Computed values

Crystal, Space group, Method, Volume per atom [Å³/atom], lab value
monoclinic Sr2Co2O5, Pm, r2SCAN+U, 13.6, Sr2Co2O5 (Ima2): volume 13.36 Å³/atom (diffraction)